iridium monoboride (IrB), thin film exposing the (112̄0) face, roughly 14 Å in thickness, outermost Ir sites occupied by Rh | HISS | work function: 5.17 eV
Sc₉In₃N₂ (space group P3̄m1, trigonal), bismuth replacing indium (site 2 of 2), 1 in every 6 substituted | BEEF-vdW | density of states within about 0.4 eV of the Fermi level: 0.884 states/eV per atom
MgInAlTe₄ (space group I4̄, tetragonal), hafnium replacing indium, 1 in every 5 substituted | MS1 (remark: doubtful: it includes the strain energy of another functional's geometry) | substitution energy: 0.58 eV
AgZnInTe3 (space group Cm), (010) surface, 8.9 Å film | vdW-DF3-opt1 (remark: doubtful: it includes the strain energy of another functional's geometry) | surface energy: 0.36 J/m2
InAl4As3Sb2 (space group Cm), (010) surface, 8.4 Å film | HSE06 hybrid DFT | ionization energy: 5.54 eV
V3Ag2 (space group I4/mmm), Fe substituting for V (8-fold site), 1 in 15 | r²SCAN+rVV10 | substitution energy: 0.81 eV
RbNbAsO5Cl (space group P4/nmm), neutral Rb vacancy, 36-atom cell | optB88-vdW | computed widest gap near the Fermi level: 3.322 eV | computed gap between filled and empty levels: 0.000 eV
YCu₄Zn₂(101) (space group I4/mmm, tetragonal), 7.8 Å slab | r²SCAN+SOC | density of states within about 0.2 eV of the Fermi level: 0.524 states/eV per atom
Na₂AgAsS₄ (space group I4̄, tetragonal), neutral arsenic self-interstitial, 32 atoms per supercell, pure elements as reference | MACE-MPA-0 (machine-learned potential) | defect formation energy: 0.98 eV
CoVO₄(001) (space group C2/m, monoclinic), 17.8 Å slab | r2SCAN meta-GGA | mean distance to the nearest neighbour: 1.759 Å | distance between the film's outermost nuclei: 16.17 Å | shortest distance between two atoms: 1.636 Å
Ca₂PbBr₆(101̄0) (space group P3̄1m, trigonal), 18.9 Å slab | DFT (PBEsol) | ionization energy: 6.27 eV
Ga₃Al₂N₄P (space group Cm, monoclinic), mercury replacing aluminum (site 1 of 2), 1 in every 6 substituted | RS-DDH | computed widest gap near the Fermi level: 0.447 eV | computed gap between filled and empty levels: 0.000 eV
Ga₂Al₂NP₃ (space group P3m1, trigonal) | DFT (PBEsol) | shear modulus (Hill average): 48.84 GPa | Young's modulus (Hill average): 125.7 GPa | elastic constant C11: 160.6 GPa | elastic constant C12: 68.78 GPa | elastic constant C13: 53.95 GPa | elastic constant C33: 210.5 GPa
HfPd₂Ag(110) (space group P4/mmm, tetragonal), 7.2 Å slab | HSE06 hybrid DFT (remark: doubtful: it includes the strain energy of another functional's geometry) | surface energy: 1.43 J/m2
Sc₆Ru₅Ge(001) (space group Immm, orthorhombic), 13.5 Å slab | r2SCAN meta-GGA | surface energy: 2.21 J/m2
PbCd₃Se₂Te₂ (space group Pmm2, orthorhombic) | DFT (PBEsol) | mean electron mass: 0.21 m_e
TiRh₅Zn₂ (space group I4/mmm, tetragonal), neutral titanium on the zinc site, supercell of 32 atoms | DFT (PBEsol) | density of states within about 0.4 eV of the Fermi level: 0.654 states/eV per atom
Ca₂Ir₂GeSi (space group P4mm, tetragonal) | r²SCAN+SOC | density of states within about 0.4 eV of the Fermi level: 0.457 states/eV per atom
In2Al6AsSb7 (space group P3m1), neutral Sb vacancy (site 5 of 7), 48-atom cell, from the pure elements | r2SCAN meta-GGA | defect formation energy: 4.04 eV
In₃Se₄ (space group R3̄m, rhombohedral) | r²SCAN+D3(BJ) (remark: doubtful) | density of states within about 0.4 eV of the Fermi level: 0.192 states/eV per atom
antifluorite dimagnesium carbide, palladium replacing magnesium, 1 in every 32 substituted | r2SCAN meta-GGA | net spin moment of the cell: 2 μB | largest spin moment on one atom: 0.411 μB
NbCu2 (space group I4/mmm) | optB86b-vdW | density of states within about 0.2 eV of the Fermi level: 0.730 states/eV per atom | mean Fermi velocity: 5.590 10⁵ m/s
Co₂PtNi₃Al₆(100) (space group P2/m, monoclinic), 18.3 Å slab | PET-OMat-S (machine-learned potential) | surface energy: 1.67 J/m2
Rb₃NaBe₂F₈ (space group P3̄m1, trigonal) | r2SCAN meta-GGA | lattice constant a: 5.722 Å | lattice constant c: 7.453 Å; vs experimental value: a = 5.805, c = 7.556 Å (diffraction)